DFT results

| Formula | Space group | Case | Method | Remark | Result | observed |
|---|---|---|---|---|---|---|
| orthorhombic As₃In₈PSb₄ | Pmm2, orthorhombic | Mg_In (site 8 of 8), on 1 of 16 sublattice sites | r²SCAN | - | lattice constant a 4.447 Å; lattice constant b 4.416 Å; lattice constant c 25.44 Å; mean distance from the doped site to its 4 nearest neighbours 2.781 Å; change in volume per atom -0.502 % | - |
| tetragonal AlAu₂InPd₂Ti₂ | P4̄m2, tetragonal | - | r²SCAN | - | lattice constant a 4.409 Å; lattice constant c 6.766 Å | - |
| Ba6Au3AsP2 | Immm | - | r²SCAN | - | mean distance from As to its 8 nearest neighbours 3.454 Å | - |
| orthorhombic CuGe₂P₃ (010) | Imm2, orthorhombic | 11.3 Å slab | r2SCAN+rVV10 | - | density of states within about 0.2 eV of the Fermi level 0.144 states/eV per atom | - |
| rhombohedral SeSiY₂ (112̄0) | R3̄m, rhombohedral | 12.1 Å slab | HSE06 | - | density of states within about 0.2 eV of the Fermi level 0.198 states/eV per atom | - |
| tetragonal Ag₅Ga₃Sr₂ | P4̄m2, tetragonal | neutral Ga_Ag (site 2 of 4), supercell of 30 atoms | PBEsol | - | density of states within about 0.4 eV of the Fermi level 0.410 states/eV per atom | - |
| Sn2ZrF8 | C2/m | sheet, 1 layer | SCAN+rVV10 | doubtful: it includes the strain energy of another functional's geometry | formation energy -3.09 eV per atom | - |
| tetragonal NbSi₈W₃ | P4/mmm, tetragonal | - | r2SCAN+SOC | - | density of states within about 0.4 eV of the Fermi level 0.187 states/eV per atom | - |
| tetragonal NbSnZr | I4/mmm, tetragonal | - | PBEsol | - | lowest optical phonon at the zone centre (negative if imaginary) 85.11 cm⁻¹ | - |
| Mn2Ga2Ge | P-3m1 | neutral Ge-on-Mn antisite, 30-atom cell | PBEsol | - | density of states within about 0.4 eV of the Fermi level 0.562 states/eV per atom; spin polarisation near the Fermi level -5.84 %; net spin moment of the cell 19.76 μB; largest spin moment on one atom 2.017 μB | - |
| hexagonal Mg₆Y₂Zr (112̄0) | P6/mmm, hexagonal | 8.9 Å slab | HSE06 | - | calculated band gap 0.00 eV | - |
| rhombohedral yttrium monoxide | R3̄m, rhombohedral | neutral V_Y (14-fold site), supercell size: 28 atoms, chemical potential limit: Y-rich | r²SCAN | - | formation energy 2.89 eV | - |
| β-Li3TaO4 | C2/c | Nb substituting for Ta, 1 in 4 | HSE03 | - | calculated widest gap near the Fermi level 5.602 eV; calculated gap between filled and empty levels 5.602 eV | undoped Li3TaO4 (C2/c): smallest direct gap = 4.85 eV (diffuse reflectance) |
| monoclinic Se₁₀Sn₂Ti₂Zr | C2/m, monoclinic | 2D form, layer number N = 1 | r2SCAN+D3(BJ) | - | calculated band gap 0.45 eV | - |
| tetragonal AlIr₂Mo (110) | P4/mmm, tetragonal | 8.0 Å slab | HSE06 | - | work function 4.79 eV | - |
| rhombohedral BaFe₂O₈P₂ | R3̄, rhombohedral | - | PBEsol | - | formation energy -2.17 eV per atom | - |
| tetragonal LaRu₂Si₂Y | P4mm, tetragonal | - | PBEsol+SOC | - | density of states within about 0.4 eV of the Fermi level 0.671 states/eV per atom | - |
| KNaZnSe2 | C2/c | (001) surface, 5.4 Å film | HSE06 | - | mean distance to the nearest neighbour 2.639 Å; distance between the film's outermost nuclei 3.632 Å; shortest distance between two atoms 2.296 Å | - |
| hexagonal AgPd₃ | P6₃/mmc, hexagonal | - | r²SCAN | - | volume 15.6 Å³ per atom | - |
| rhombohedral Hf₆N₇Ti | R3̄, rhombohedral | neutral Nᵢ, 28-atom simulation cell, with respect to the elemental phases | PBEsol | doubtful | formation energy 3.21 eV | - |
| tetragonal BaO₆Sc₂Sr₂ (101) | I4/mmm, tetragonal | 4.0 Å slab | r²SCAN | - | ionization energy 4.70 eV | - |
| CoB | Pnma | - | HSE06 | - | bulk modulus 343 GPa | - |
| trigonal HfS₂TaTe₂ | P3m1, trigonal | neutral Taᵢ, 24-atom simulation cell, with respect to the elemental phases | rev-vdW-DF2 | - | formation energy 0.77 eV | - |
| Sc3GeS2 | - | (001) film, about 11 Å thick ({110} on the underlying cubic axes), with Ga for the outermost Sc | LDA | - | calculated band gap 0.00 eV | - |